Calculated properties

According to mTASK, orthorhombic palladium diselenide (geometry optimized at the r²SCAN+rVV10 level) has a theoretical E_g (direct) of 0.92 eV. At the PBE0 level, huntite-type gadolinium iron borate shows a theoretical E_g (direct) of 4.55 eV. According to LC-ωPBE, spinel zinc chromite (r2SCAN+U relaxed structure) has a theoretical E_g (direct) of 10.23 eV. According to PBE0, bismuth telluroiodide [P3m1] has a theoretical E_g (direct) of 2.56 eV. Experimentally, BiTeI (P-3m1) has a band gap of 0.38 eV. At the an optimally tuned hybrid with spin-orbit coupling level, CsGeB3O7 [Pna21] (on the r2SCAN structure) shows a theoretical E_g (direct) of 8.69 eV. As measured, it has a band gap of 5.76 eV. At the r²SCAN+D4 level, perovskite KZnF3 [Pm-3m] shows a theoretical E_g (direct) of 6.66 eV. At the HSE06 level, ytterbium telluride [Fm-3m] (geometry optimized at the r²SCAN+rVV10 level) shows a theoretical E_g (direct) of 1.40 eV. According to DD-RSH-CAM with spin-orbit coupling, stolzite (lead tungstate) (at the r²SCAN equilibrium geometry) has a theoretical E_g (direct) of 5.19 eV. Measurements on it find a band gap of 3.9 eV (scheelite). According to r²SCAN+D4, sodium metaborate [R-3c] has a theoretical E_g (direct) of 4.96 eV. At the HSE06, corrected for spin-orbit coupling level, Tl2SnS3 [C2/m] shows a theoretical E_g (direct) of 1.68 eV. Experiment gives Tl2SnS3 (C2/m) a band gap of 1.44 eV (monoclinic). At the evGW0 level, ferroelectric lithium tantalate (at the r²SCAN equilibrium geometry) shows a theoretical E_g (direct) of 6.21 eV. Measurements on LiTaO3 (R3c) find a smallest direct gap of 4.9 eV (298 K). At the r²SCANh level, jadarite (NaLiHSiB3O8) shows a theoretical E_g (direct) of 6.95 eV. According to PBE0, cobalt(II) fluoride [P42/mnm] has a theoretical E_g (direct) of 5.87 eV. According to rev-vdW-DF2, SrMg3SiN4 [I41/a] has a theoretical E_g (direct) of 2.88 eV. According to HSE06+D3, Cs2HgSe2 [Pbam] has a theoretical E_g (direct) of 2.93 eV. As measured, it has a band gap of 2.9 eV (powder, diffuse reflectance). According to r²SCAN0, ZrSeS [P3m1] has a theoretical E_g (direct) of 2.96 eV. At the DD-RSH-CAM with spin-orbit coupling level, beta-NaFeO2-type lithium gallium selenide (at the r²SCAN equilibrium geometry) shows a theoretical E_g (direct) of 3.82 eV. When it is measured, the band gap is 3.34 eV (single crystal, 298 K). According to GGA-PBEsol, K3SmGa3B12S12I [P6322] (remark: 4f levels left out) has a theoretical E_g (direct) of 2.50 eV. In the lab, it shows an optical gap of 2.35 eV (diffuse reflectance). According to DD-r²SCANH with spin-orbit coupling, calcium metaniobate [Pbcn] (at the r²SCAN equilibrium geometry) has a theoretical E_g (direct) of 6.31 eV. According to r²SCAN0, 2H-gallium(II) sulfide (geometry optimized at the r²SCAN+rVV10 level) has a theoretical E_g (direct) of 3.73 eV. In experiments on GaS (P63/mmc), the smallest direct gap is 3.05 eV. According to vdW-DF2, potassium metasilicate [P21/c] has a theoretical E_g (direct) of 3.49 eV. According to B3LYP, lanthanum copper oxyselenide [P4/nmm] (at the r²SCAN equilibrium geometry) has a theoretical E_g (direct) of 3.15 eV. Experiment gives it a band gap of 2.8 eV (powder, diffuse reflectance absorption edge). At the G₀W₀@HSE06 level, AgBiP2Se6 [R-3] (geometry optimized at the r²SCAN+rVV10 level) shows a theoretical E_g (direct) of 2.40 eV. When it is measured, the smallest direct gap is 1.67 eV (at 20 K, by thermoreflectance, on a thin flake). At the CAM-B3LYP level, Ag5SbS4 [Cmc21] (on the r2SCAN structure) shows a theoretical E_g (direct) of 4.22 eV. Experiment gives Ag5SbS4 (Cmc21) a band gap of 1.62 eV (stephanite, powder, diffuse reflectance spectroscopy). At the MS2 level, titanium oxybromide [Pmmn] shows a theoretical E_g (direct) of 0.83 eV. Experiment gives TiOBr (Pmmn) a band gap of 1.65 eV (bulk). At the vdW-DF3-opt2 level, CsTbCdSe3 [Cmcm] (remark: 4f levels left out) shows a theoretical E_g (direct) of 1.98 eV. As measured, it has a band gap of 2.67 eV (single crystal, (010) face). At the r²SCAN0 level, lanthanum copper oxysulfide [P4/nmm] shows a theoretical E_g (direct) of 3.92 eV. Experiment gives it a band gap of 3.1 eV (ZrCuSiAs type, direct). At the G₀W₀@HSE06 level, barium hexaboride [Pm-3m] (using the HSE06-relaxed structure) shows a theoretical E_g (direct) of 0.75 eV. According to HSEsol, CsCdAuS2 [Cmme] has a theoretical E_g (direct) of 3.29 eV. At the r²SCAN0 level, Tl4Nb2S11 [P-1] (on the r2SCAN+rVV10 structure) shows a theoretical E_g (direct) of 2.73 eV. At the evGW0 level, Zn3P2S8 [P-4n2] (at the r²SCAN equilibrium geometry) shows a theoretical E_g (direct) of 4.33 eV. Experiment gives it a band gap of 3.12 eV (optical). At the HSE06 with spin-orbit coupling level, chalcopyrite CuInSe2 [I-42d] (on the r2SCAN structure) shows a theoretical E_g (direct) of 0.67 eV. In the lab, it shows a band gap of 1.04 eV (chalcopyrite, single crystal, 300 K, spectroscopic ellipsometry).